Simulation summary

PBEsol predicts that α-cuprous azide has an atomic volume of 13 A^3/atom. HSE06+D3 gives tetragonal barium metatitanate an atomic volume of 12 A^3/atom. As measured, it has a volume of 12.86 Å³/atom (diffraction). RPBE predicts that rock-salt ytterbium(II) selenide has an atomic volume of 26 A^3/atom. In experiments on it, the volume is 22.67 Å³/atom (diffraction). PBEsol gives Cs2MgGe3Se8 (#19) an atomic volume of 31 A^3/atom. Measurements on it find a volume of 30.95 Å³/atom (293 K, diffraction). RPBE predicts that Heusler Ni2HfAl (Fm-3m) has an atomic volume of 14 A^3/atom. rVV10 predicts that rock-salt europium monotelluride (#225) has an atomic volume of 35 A^3/atom. Experiment gives it a volume of 35.68 Å³/atom (diffraction). r2SCAN+D4 predicts that ThOS (thorium oxide sulfide) (#129) has an atomic volume of 18 A^3/atom. In the lab, ThOS (P4/nmm) shows a volume of 17.66 Å³/atom (diffraction). PBEsol gives AgInTe2 (silver indium ditelluride) (#122) an atomic volume of 33 A^3/atom. Experiment gives AgInTe2 (I-42d) a volume of 33.02 Å³/atom (diffraction). vdW-DF2 gives PdPb2 (#140) an atomic volume of 28 A^3/atom. Experimentally, PdPb2 (I4/mcm) has a volume of 22.95 Å³/atom (diffraction). revPBE gives orthoferrite TmFeO3 an atomic volume of 11 A^3/atom. Experimentally, TmFeO3 (Pnma) has a volume of 11.10 Å³/atom (diffraction). r2SCANh gives cubic yttrium sesquioxide (#206) an atomic volume of 15 A^3/atom. In experiments on Y2O3 (Ia-3), the volume is 14.91 Å³/atom (diffraction). r2SCAN-L predicts that ICl (iodine(I) chloride) (#14) has an atomic volume of 37 A^3/atom. In experiments on it, the volume is 35.72 Å³/atom (diffraction).